Simulation summary

AM05 predicts that zincblende AlAs (-2.4% axial strain in the [110] direction) has a reciprocal of the direction-averaged inverse hole effective mass of 0.237 m₀, a strain energy per atom of 4.570 meV atom⁻¹ and a σ (uniaxial, tension positive) of -2.666 GPa.
RPBE predicts that Al1 B1 N2 in P-4m2 has a cell volume per atom of 8.2 Å3/atom.
As measured, unstrained NaNCO (R3m) has a volume of 13.93 Å³/atom (diffraction). DFT-LDA gives NaNCO in R3m (+1.5% biaxial strain in the (0001) plane) a cell volume per atom of 13.3 Å3/atom.
As measured, unstrained BAs (F-43m) has a band gap of 1.8 eV (approximate value). GFN1-xTB (tight binding) gives c-BAs (-2.4% (111) biaxial strain) a computed energy band gap of 1.03 eV.